Computed values

orthorhombic Ca3SO5 (Imm2) by r2SCAN (remark: doubtful) -> mh* (harmonic average over directions) 3.775 m0
monoclinic Ba2SrB2O6 (C2/m) by r2SCAN -> unit-cell parameter a 9.827 Å, unit-cell edge length b 5.492 Å, lattice constant c 6.897 Å
SrCu2As2 (P4/nmm) by r2SCAN -> E_f -0.62 eV per atom
AgCu7 (Fmmm), Au substituting for Ag, 1 in 4 by LDA -> electronic density of states near the Fermi level (within about 0.4 eV) 0.289 states/eV per atom
rhombohedral WSiC2 (R3m), neutral W vacancy, calculated in a cell of 28 atoms by rev-vdW-DF2 -> electronic density of states near the Fermi level (within about 0.4 eV) 0.369 states/eV per atom
alpha-PbO2-type germanium oxide (Pbcn), Pb atom occupying a Ge lattice site, on 1 of 8 sublattice sites by HSE06 -> energy of substitution 3.83 eV
monoclinic Sn2Sb2Te5 (Cm), neutral Sb vacancy (site 1 of 2), 36-atom cell, chemical potentials of the pure elements by BLYP (remark: doubtful: it includes the strain energy of another functional's geometry) -> defect formation energy -0.14 eV
tetragonal RhCo5Al6 (P4/mmm), In atom occupying an Al lattice site (site 1 of 3), on 1 of 24 sublattice sites by PBEsol -> energy of substitution 1.96 eV
tetragonal Ti2Cu3 (I4/mmm) by r2SCAN -> electronic density of states near the Fermi level (within about 0.4 eV) 0.633 states/eV per atom, spin polarisation near the Fermi level 0.99 %, max. atomic spin moment ms 0.513 μB
monoclinic Zr3S2Se4 (C2/m), 2D form, 1-layer slab by HSE06+D3(BJ) (remark: doubtful: it includes the strain energy of another functional's geometry) -> E_f -1.49 eV per atom
YZrZn2 (P4/mmm), (110) surface, 4.8 Å film by r2SCAN -> electronic density of states near the Fermi level (within about 0.2 eV) 1.261 states/eV per atom
rhombohedral WMo (R3), neutral Mo vacancy (12-fold site), calculated in a cell of 32 atoms by LDA -> electronic density of states near the Fermi level (within about 0.4 eV) 0.621 states/eV per atom
cubic CoPt3 (Pm-3m) by PBEsol -> magnetization M 0.71 Bohr magnetons per atom [measured: saturation moment per atom 0.7 μB]
Mn3Fe6Si2Ge (Immm) by PBEsol -> magnetization M 0.75 Bohr magnetons per atom
Zr2SSe2Te (Cm), sheet, 1 layer by r2SCAN+D3(BJ) -> E_f -1.43 eV per atom
rhombohedral NiCu (R-3m), (10-11)-oriented surface, 6.4-Å-thick slab by r2SCAN -> surface formation energy 2.00 J/m2